[HSE06 hybrid DFT] Cs2NaCoC6N6 [Fm-3m, No. 225]: calculated smallest direct gap = 6.866 eV, hole effective mass m_h* harmonically averaged over directions = 4.862 m_0
[rev-vdW-DF2] W2TiS5Te [Cm, No. 8], -0.5% (001) biaxial strain: calculated smallest direct gap = 0.273 eV
[HISS] Au3Bi3Te5Se [Cm, No. 8], in the In3Bi3Te5Se lattice: calculated smallest direct gap = 1.494 eV
[rVV10] carbon diselenide [P42/mnm, No. 136], at p = 0.5 GPa: calculated smallest direct gap = 1.832 eV
[rSCAN] fluorite-type silicon(IV) oxide: calculated smallest direct gap = 2.651 eV; vs experimental value: SiO2 (P42/mnm): optical gap 8.75 eV (single crystal, 290 K, optical absorption threshold)
[DFT (PBEsol)] ordered Ga0.2Al0.8P0.4As0.6 [R3m, No. 160], +5.4% [11-20]/[0001] shear strain: calculated smallest direct gap = 1.407 eV
[TM] C2H12Ga2N2 [P21/c, No. 14]: calculated smallest direct gap = 4.874 eV
[HISS] RbCl2 [I4/mmm, No. 139], +3% biaxial strain parallel to (110), zero out-of-plane strain: calculated smallest direct gap = 5.238 eV, E_strain = 4.229 meV/atom, average in-plane stress (tensile positive) = 0.544 GPa
[mBJ] scheelite-type zirconium(IV) silicate, +1.5% (110) biaxial strain: calculated smallest direct gap = 5.207 eV
[HSE06+D3(BJ)] C14H12N2S4 [P-1, No. 2], at p = 4 GPa: calculated smallest direct gap = 1.685 eV
[HSEsol] C7H9NO2Se [P1, No. 1], under uniaxial strain of +2.4% in the [001] direction, other dimensions fixed (remark: doubtful: a control may not isolate what it is meant to, or may not be quite as described): calculated smallest direct gap = 5.165 eV
[HISS] neon [Fm-3m, No. 225]: calculated smallest direct gap = 15.99 eV; vs experimental value: Ne (Fm-3m): band gap 21.58 eV (at an unstated temperature, by optical transmission, on a film)
[r²SCAN+D4] C6H8As2O4S [P21/m, No. 11]: calculated smallest direct gap = 1.438 eV
[HSE06+D3(BJ)] C4H5NO4Se [P-1, No. 2], in the C4H5NO4S lattice: calculated smallest direct gap = 4.668 eV
[HSE06 hybrid DFT] MgHgGe2P4 [I-4], -1.2% uniaxial strain along [001]: calculated smallest direct gap = 1.864 eV, median optical transition energy = 4.821 eV, E_strain = 0.628 meV/atom, uniaxial stress (tension positive) = -0.720 GPa
[r2SCAN meta-GGA] Cs2AuRhCl6 [Fm-3m, No. 225]: calculated smallest direct gap = 0.409 eV
[r²SCAN+D4] CCl3F3Si [C2/m, No. 12], at p = 3 GPa: calculated smallest direct gap = 6.658 eV
[DD-r²SCANH] PbZrSi2O7 [C2, No. 5]: calculated smallest direct gap = 5.926 eV
[sX-LDA] Rb2ZnSnTe4 [I-42m, No. 121], uniaxial strain ε = -1% along [001]: calculated smallest direct gap = 1.537 eV, hole effective mass m_h* harmonically averaged over directions = 0.687 m_0
[HSE06 hybrid DFT] ordered LiMg0.5Zn0.5N [R3m, No. 160]: calculated smallest direct gap = 2.639 eV, hole effective mass m_h* harmonically averaged over directions = 0.500 m_0
[HSE06 hybrid DFT] CsHTe [P21/m, No. 11]: calculated smallest direct gap = 3.388 eV
[DFT (PBEsol)] orthoenstatite-type magnesium metagermanate: calculated smallest direct gap = 2.996 eV; vs experimental value: optical gap 5.68 eV (polycrystal, 295 K, diffuse reflectance)
[HSE06 hybrid DFT] MgLa2SiO6 [R-3, No. 148]: calculated smallest direct gap = 5.778 eV
[HSE06 hybrid DFT] ordered Mg0.5Zn0.5MoN2 [P-3m1, No. 164], under uniaxial strain of -3.6% in the [0001] direction, other dimensions fixed: calculated smallest direct gap = 2.471 eV